[DFT (r2SCAN)] Fe2B3 (P63/mmc) (remark: the magnetic order is undecided): largest site-resolved magnetic moment = 0.24 μB, saturation magnetic polarisation J_s = 0.00 T, magnitude of the spin polarization at the Fermi level = 0.00 %, energetic preference for ferromagnetism over the lowest-lying alternative ordering = -3 meV per magnetic atom
[DFT (r2SCAN)] GdTi4C2O4 (P2/m) (remark: the magnetic order is undecided): largest site-resolved magnetic moment = 6.84 μB, saturation magnetic polarisation J_s = 0.64 T, magnitude of the spin polarization at the Fermi level = 1 %, energetic preference for ferromagnetism over the lowest-lying alternative ordering = 0.0 meV per magnetic atom
[DFT (r2SCAN)] TiV2Tc2Co (P-3m1): largest site-resolved magnetic moment = 1.46 μB, saturation magnetic polarisation J_s = 0.20 T, magnitude of the spin polarization at the Fermi level = 38 %, energetic preference for ferromagnetism over the lowest-lying alternative ordering = 14 meV per magnetic atom
[DFT (r2SCAN)] ZrRu2 (Fd-3m) (remark: the magnetic order is undecided): largest site-resolved magnetic moment = 0.28 μB, saturation magnetic polarisation J_s = 0.00 T, magnitude of the spin polarization at the Fermi level = 0.00 %, energetic preference for ferromagnetism over the lowest-lying alternative ordering = -0.9 meV per magnetic atom
[r²SCAN+U+rVV10] Co9ReO4(OH)17 (P3m1) (remark: the magnetic order is undecided): largest site-resolved magnetic moment = 2.64 μB, saturation magnetic polarisation J_s = 0.19 T, energetic preference for ferromagnetism over the lowest-lying alternative ordering = -1 meV per magnetic atom
[DFT (r2SCAN)] FeCo6Ni (P-6m2): largest site-resolved magnetic moment = 2.87 μB, saturation magnetic polarisation J_s = 1.91 T, magnitude of the spin polarization at the Fermi level = 62 %, energetic preference for ferromagnetism over the lowest-lying alternative ordering = 129 meV per magnetic atom
[DFT (r2SCAN)] CsTiNbVW8Si22N44 (Pm): largest site-resolved magnetic moment = 0.38 μB, saturation magnetic polarisation J_s = 0.00 T, energetic preference for ferromagnetism over the lowest-lying alternative ordering = -15.8 meV per magnetic atom
[DFT (r2SCAN)] Fe2GaB2 (Cmmm): largest site-resolved magnetic moment = 1.57 μB, saturation magnetic polarisation J_s = 0.77 T, magnitude of the spin polarization at the Fermi level = 39 %, energetic preference for ferromagnetism over the lowest-lying alternative ordering = 6 meV per magnetic atom
[hybrid DFT (HSE06)] Mn3(BO3)2 (Pnnm): largest site-resolved magnetic moment = 4.26 μB, saturation magnetic polarisation J_s = 0.00 T, energetic preference for ferromagnetism over the lowest-lying alternative ordering = -26 meV per magnetic atom
[DFT (r2SCAN)] MnCr2N3 (P6322): largest site-resolved magnetic moment = 3.44 μB, saturation magnetic polarisation J_s = 0.22 T, magnitude of the spin polarization at the Fermi level = 100 %
[r²SCAN+U] CaV2O4 (P21/c): largest site-resolved magnetic moment = 1.50 μB, saturation magnetic polarisation J_s = 0.00 T, energetic preference for ferromagnetism over the lowest-lying alternative ordering = -25 meV per magnetic atom [expt.: ordered moment = 1.06 μB (antiferromagnetic low-temperature phase, for V, neutron powder diffraction)]
[hybrid DFT (HSE06)] NiGeO3 (R-3): largest site-resolved magnetic moment = 1.71 μB, saturation magnetic polarisation J_s = 0.00 T, energetic preference for ferromagnetism over the lowest-lying alternative ordering = -2 meV per magnetic atom